formula; space group; system; method; remark; result; experimental value
hexagonal chromium disilicide; -; P = 10 GPa; PET-OMat-S (machine-learned potential); -; "mean lattice thermal conductivity at 300 K 27.21 W/(m K); lattice thermal conductivity across the c axis at 300 K 25.58 W/(m K); lattice thermal conductivity along the c axis at 300 K 30.46 W/(m K); mean lattice thermal conductivity at 300 K with a single isotope of each element 28.58 W/(m K)"; CrSi2 (P6222) at ambient pressure: thermal conductivity = 6.28 W/(m K), thermal conductivity = 10.5 W/(m K) (single crystal, in the basal plane, 300 K, less the electrons' part), thermal conductivity = 14.5 W/(m K) (single crystal, along c, 300 K, less the electrons' part)
SrPtZnAl2; #107; -; SevenNet-l3i5 (machine-learned potential); -; bulk modulus 66 GPa; -
MnHfSb2; #164; -; r²SCAN; -; volume 23 Å³/atom; -
Ta2CoRu5; I4/mmm; at 3 GPa; GGA-PBEsol; without LO-TO splitting; highest zone-center phonon 263 cm-1; -
Hf2FePd9; #164; -; GGA-PBEsol; not the ground state; "energy of mixing from FePd3 and HfPd3 in the Pm-3m structure -5.540 meV/atom; Poisson's ratio (Hill average) 0.303; longitudinal speed of sound in a polycrystal 5.050 km/s; transverse speed of sound in a polycrystal 2.685 km/s; elastic Debye temperature 361.8 K"; -
NbAg2; #191; -; WC; -; density of states within about 0.4 eV of the Fermi level 0.413 states/eV per atom; -
TaVMoS6; #156; -; r²SCAN+D3(BJ); doubtful; volume 18 Å³/atom; -
In7Sn2; #162; -0.8% (11-20) biaxial strain; r²SCAN; -; lowest optical phonon at the zone centre (negative if imaginary) 30.89 cm⁻¹; -
Ca2Sn3O8; #12; uniaxial [010] strain of +2%; r²SCAN; -; "lattice constant a 11.33 Å; lattice constant b 6.476 Å; lattice constant c 5.293 Å; density 5.163 g/cm³; mean distance to the nearest neighbour 2.099 Å; shortest distance from Sn to its first shell of neighbours 2.049 Å"; -
ZnVN2; #166; -; BLYP; -; volume 10 Å³/atom; -
Ge3Se; #63; -; LDA; -; density of states within about 0.2 eV of the Fermi level 0.442 states/eV per atom; -
ordered BaZnGe0.5Sn0.5; #187; -; HSE; -; theoretical band gap 0.0 eV; -
Mo2PtAu; #65; -; r²SCAN; -; "density 15.49 g/cm³; mean distance to the nearest neighbour 2.722 Å; lattice constant a 5.444 Å; lattice constant b 8.427 Å; lattice constant c 2.728 Å; mean distance from the Mo site to its 12 nearest neighbours 2.812 Å"; -
ZnBiO2I; #107; -; DD-r²SCANH; -; theoretical smallest direct gap 3.372 eV; -
niobium disulphide; #136; P = 2.5 GPa; SevenNet-0 (machine-learned potential); -; lowest optical phonon at the zone centre (negative if imaginary) -99.23 cm⁻¹; -
ordered Si0.75Sn0.25; #221; -; r²SCAN; -; "density 4.652 g/cm³; mean distance to the nearest neighbour 2.948 Å; lattice constant a 4.169 Å; mean distance from the Si site to its 12 nearest neighbours 2.948 Å"; -